First-principles data

At the MACE-MPA-0 (machine-learned potential) level, InAu<sub>4</sub>La (F-43m) shows a shear modulus (Hill average) of 13.76 GPa, a Young's modulus (Hill average) of 39.13 GPa, an elastic constant C11 of 94.33 GPa, an elastic constant C12 of 77.45 GPa, an elastic constant C44 of 19.10 GPa and a Poisson's ratio (Hill average) of 0.421.
At the MS2 level, CsRbCaCl4 (I4mm) (-1.2% biaxial strain in the (001) plane) shows an energy relative to the unstrained cell of 1.381 meV/atom and a mean in-plane stress, positive in tension of -0.601 GPa.
At the MEAM (force field) level, V (Im-3m) (-0.75% uniaxial strain along [111]) shows a volume of 13.9 Å³ per atom. When unstrained V (Im-3m) is measured, the volume is 13.72 Å³/atom (diffraction).
According to vdW-DF-cx, B2 AlRu (-4.5% uniaxial strain along [111]) has a resistivity times mean free path, ρλ (in the basal plane) of 5.564 10⁻¹⁶ Ω m², a resistivity times mean free path, ρλ (along c) of 5.518 10⁻¹⁶ Ω m², an energy relative to the unstrained cell of 33.74 meV/atom and a uniaxial stress, positive in tension of -19.15 GPa.
According to r²SCAN+rVV10, Ge<sub>3</sub>O<sub>4</sub> (P2<sub>1</sub>/c) (+1.5% uniaxial strain along [001]) has a mean transverse strain of -0.581 %.
According to DFT-r2SCAN, Pt<sub>2</sub>CsFr<sub>3</sub>H<sub>4</sub> (Amm2) has a calculated band gap of 1.62 eV.
According to DFT-HSE06, AgCuCdSiTe4 (I-4) (+2% biaxial strain in the (110) plane, other dimensions held) has a calculated smallest direct gap of 1.006 eV, an energy relative to the unstrained cell of 7.508 meV/atom and a mean in-plane stress, positive in tension of 1.926 GPa.
At the HISS level, Fe<sub>3</sub>MoSi<sub>2</sub> (P4/mmm) (+1.6% uniaxial strain along [001]) shows a calculated band gap of 0.00 eV.
According to HSE06+BSE, ordered BaS<sub>0.5</sub>Se<sub>0.5</sub> (R-3m) has a refractive index at 589 nm with excitons of 2.558.
At the HSE06+D3 level, NO2 (P-1) (at 4 GPa) shows a calculated smallest direct gap of 3.953 eV.
According to DFT (LDA), HgAuAgSiSeTe<sub>3</sub> (P1) (remark: doubtful: it includes the strain energy of another functional's geometry) has a formation energy of -0.05 eV per atom.
According to DFT-HSE06, Nb<sub>2</sub>ZrTiSi<sub>2</sub> (I4mm) has a density of states within about 0.2 eV of the Fermi level of 0.421 states/eV per atom.